DFT results

| formula | space group | functional | computed widest gap near the Fermi level [eV] | computed gap between filled and empty levels [eV] | experimental value |
|---|---|---|---|---|---|
| KCdCO3F | P-6c2 | r2SCAN+SOC | 3.704 | 3.704 | KCdCO3F (P-6m2): optical gap 5.11 eV (powder, diffuse reflectance) |